{"compound": "LuInOSe2", "space_group": "P4/nmm", "method": "DSH", "theoretical E_g [eV]": 1.60}
{"compound": "Sr2Sb2O2S3", "space_group": "C2/m", "system": "-1.2% biaxial strain in the (001) plane", "method": "GW (G₀W₀@r²SCAN)", "theoretical E_g [eV]": 1.97, "experiment": "unstrained Sr2Sb2O2S3 (P21/c): band gap 2.44 eV (powder, diffuse reflectance)"}